Simulation summary

Nb$_{2}$MoVS$_{8}$ (space group P$\bar{6}$m2, no. 187), $\mathrm{P_{S}}$ (site 2 of 4), 1 out of 24 by r²SCAN+D3(BJ) → density of states within about 0.4 eV of the Fermi level 0.349 states/eV per atom, spin polarisation near the Fermi level -30.86 %, largest spin moment on one atom 1.015 μB
GeSbF5 (space group P1), As substituting for Sb (site 2 of 2), 1 in 4 by HSE06+D3(BJ) → calculated widest gap near the Fermi level 5.646 eV, calculated gap between filled and empty levels 5.646 eV
W$_{2}$Se$_{3}$Te, $\mathrm{S_{Se}}$ (site 1 of 3) in a sheet, 8.33% S doping by HSE06 → height between the outermost atoms 3.743 Å, mean distance from the doped site to its 3 nearest neighbours 2.385 Å, change in area per atom -0.241 %
Hf$_{4}$SeS$_{3}$Te$_{4}$ (space group Cm, no. 8) by PET-MAD-S 1.6 (machine-learned potential) (remark: doubtful: it includes the strain energy of another functional's geometry) → energy of mixing from HfSTe and HfSeTe in the P2/m structure 1.297 meV/atom
CoCuAgAl$_{2}$ (space group Cmcm, no. 63) by PBEsol+SOC → density of states within about 0.4 eV of the Fermi level 0.761 states/eV per atom, largest spin moment on one atom 1.634 μB, largest orbital moment on one atom, in size 0.114 μB
Ti$_{5}$Au$_{2}$Al (space group I4/mmm, no. 139) by r²SCAN+SOC (remark: doubtful: it includes the strain energy of another functional's geometry) → formation energy -0.39 eV per atom
Ga$_{2}$Al$_{5}$N$_{7}$ (space group C2/m, no. 12) by PBEsol (remark: doubtful) → hole mass (harmonic mean over directions) 0.776 m_e
Sr$_{3}$BeN$_{2}$O (space group P4/mmm, no. 123), (110) facet, 13.2 Å slab by MACE-MPA-0 (machine-learned potential) → surface energy 0.54 J/m²
MgMn$_{2}$Cl$_{6}$ (space group C2/m, no. 12), atomically thin sheet, 1-layer by vdW-DF2 (remark: not the ground state) → ionization energy 6.98 eV
Ag2VAsO6 (space group P-1), Ge substituting for As, 1 in 4 by r2SCAN → lattice constant a 6.269 Å, lattice constant b 6.437 Å, lattice constant c 7.141 Å, mean distance from the doped site to its 4 nearest neighbours 1.755 Å, change in volume per atom -0.554 %
In3Ga5Se6S2 (space group P3m1), neutral Li interstitial, 48-atom cell by HSE06+D3(BJ) → calculated widest gap near the Fermi level 1.467 eV, calculated gap between filled and empty levels 0.000 eV
LaPdSi (space group P6$_{3}$/mmc, no. 194), (11$\bar{2}$0) facet, 4.2 Å slab by HSE12s → density of states within about 0.2 eV of the Fermi level 0.815 states/eV per atom
NaRhS$_{2}$ (space group P$\bar{3}$m1, no. 164), (10$\bar{1}$0) facet, 9.3 Å slab by HSE06 → surface energy 0.82 J/m²
beta-Er$_{2}$Si$_{2}$O$_{7}$ by r2SCAN (remark: doubtful: the cell isn't fully relaxed) → volume 12.9 Å³ per atom; vs observed: Er2Si2O7 (P21/c): volume = 12.69 Å³/atom (diffraction)
K$_{2}$NiBr$_{5}$ (space group I4mm, no. 107), neutral $\mathrm{H_{i}}$, 32-atom supercell by PBEsol+DMFT → largest lasting moment of a d shell in the paramagnet 1.605 μB, largest instantaneous moment of a d shell 1.722 μB
Nb$_{2}$Co$_{2}$GaSb (space group I$\bar{4}$2d, no. 122), (110) facet, 8.2 Å slab by PBEsol → work function 4.25 eV